HfAg2 [P6/mmm] was studied in r²SCAN, where its (ρλ)_ab equals 13.39 10⁻¹⁶ Ω m² and its ρλ along the c-axis equals 7.835 10⁻¹⁶ Ω m².

Fe7Ga [I4/mmm] (-1.5% biaxial strain in the (110) plane) was studied in HSE, where its volume per atom equals 12.7 A^3/atom.

VWSi2 [P-6m2] was studied in r²SCAN, where its (ρλ)_ab equals 12.48 10⁻¹⁶ Ω m² and its ρλ along the c-axis equals 12.11 10⁻¹⁶ Ω m².

In experiments on InCuS2 (chalcopyrite, I-42d), the band gap is 1.53 eV (single crystal, 300 K, spectroscopic ellipsometry). Within M11, CuAu-ordered InCuS2 [P-4m2] is found to have a calculated Eg (direct) of 5.804 eV.

SnZnCdSe4 [I-4] (ε_biax = +2% in the (001) plane) was studied in GGA-PBEsol, where its min. optical phonon freq. at Γ (imag. as negative) equals 56.86 1/cm.

Ga2Sc4CN [P-3m1] was studied in HSE, where its DOS near EF (about ±0.2 eV) equals 0.302 states/eV per atom.

Within OFR2, AlNb [P4/nmm] is found to have a volume per atom of 17.0 A^3/atom.

Experimentally, CuScO2 (R-3m) has an optical gap of 3.88 eV (3-layer polytype, powder, UV-vis absorption spectra). delafossite CuScO2 [R-3m] was studied in TPSSh, where its calculated Eg (direct) equals 3.117 eV.

Within HSE, W2Ta2CN3 [Pm] (remark: doubtful: it includes the strain energy of another functional's geometry) is found to have a ΔHf of -0.70 eV/atom.

L21 InPd2Sc was studied in PBEsol+DMFT, where its maximum PM-phase persistent d-shell moment equals 0.013 μ_B, its largest equal-time local magnetic moment of any d shell equals 0.712 μ_B and its ratio of the quasiparticle effective mass to the band mass equals 1.011.

wolframite-type MgWO4 [P2/c] (+1% biaxial strain in the (001) plane) was studied in HSE, where its distance from O to its farthest first-shell neighbor equals 2.140 angstrom and its strain component in the direction normal to (001) equals -0.639 %.

AcCsSeTe [R3m] was studied in HSE, where its min. optical phonon freq. at Γ (imag. as negative) equals 45.89 1/cm.

Within TASK, InGa4P2As3 [R3m] is found to have a calculated electronic band gap of 1.63 eV.

Within r²SCAN, RhNaCs2I4Br2 [C2/m] (at the lattice parameters of Rb2NaRhI4Br2) is found to have a mean nearest-neighbour (NN) spacing of 2.848 angstrom and a mean bond length between the Cs site and its 9 nearest neighbours of 3.913 angstrom.

Within DFT-LDA, Tl2MgCaBr6 [R-3] is found to have a conduction-band effective mass of 0.51 m_e.

Within GGA-PBEsol, Ga2S2Se [Cc] (ε_biax = -2% in the (001) plane) (remark: without LO-TO splitting) is found to have a highest Γ-point phonon frequency of 390 1/cm.

Within r²SCAN, AlGaMgSeSTe2 [P1] (ε_biax = +1.5% in the (010) plane) is found to have a strain component in the direction normal to (010) of -1.342 %.

Within r²SCAN, Sn3S2I2 [C2/m] is found to have a harmonic average of the effective mass of holes over crystal directions of 0.219 m_e and a highest phonon frequency at q = 0 for the cell used in the calculation of 252.2 1/cm.

Within HSE, ZrTaSe3Te [P3m1] (at 4 GPa) is found to have a calculated electronic band gap of 0.00 eV.

Ag2BaSiTe2SSe [Cm] was studied in HSE, where its calculated electronic band gap equals 1.50 eV.

Within MS-PBEl, Ga2CdNb [P4/mmm] is found to have a volume per atom of 16.9 A^3/atom.

Within PET-MAD-S 1.6+D3(BJ) (machine-learned potential), PtSnTiS6 [P3m1] (+1.8% [1-100]/[11-20] shear strain) is found to have a min. optical phonon freq. at Γ (imag. as negative) of 28.04 1/cm.

Within HSE, CoIrW2 [Pmmm] (remark: doubtful: it includes the strain energy of another functional's geometry) is found to have a ΔHf of 0.08 eV/atom.

Within HSE, La4CuIn3 [Pmm2] (+0.5% uniaxial strain along [010]) is found to have a DOS near EF (about ±0.2 eV) of 0.701 states/eV per atom, an energy relative to the unstrained structure of 0.122 meV/atom and a uniaxial stress (+ tensile, − compressive) of 0.149 GPa.

As measured, unstrained In2Ge2O7 (C2/m) has a band gap of 4.43 eV. Within DFT-LDA, monoclinic In2Ge2O7 ((001) biaxial strain, ε∥ = +1.5%, ε⊥ = 0) is found to have a calculated electronic band gap of 1.74 eV.

Sn4S5 [I4/m] was studied in DFT-LDA, where its ΔHf equals -0.52 eV/atom.

AlIn2Lu [P4/mmm] was studied in r²SCAN, where its intrinsic resistivity at 300 K equals 11.6 micro-ohm cm.

Within AM05, SnAgLa2 [Fm-3m] is found to have a volume per atom of 28.3 A^3/atom.

InAu4La [F-43m] was studied in GGA-PBEsol, where its volume per atom equals 20.6 A^3/atom.

Within LDA (VWN), In2Ni [I4/mcm] (at the lattice parameters of IrIn2) is found to have a calculated electronic band gap of 0.00 eV.

PtTi3 [Pm-3n] (ε_biax = +2% in the (111) plane) was studied in DFT-LDA, where its min. optical phonon freq. at Γ (imag. as negative) equals 114.2 1/cm.

InGa3AsBi3 [Amm2] ((001) biaxial strain, ε∥ = +1%, ε⊥ = 0) was studied in MACE-MPA-0+D3(BJ) (machine-learned potential), where its min. optical phonon freq. at Γ (imag. as negative) equals 32.70 1/cm.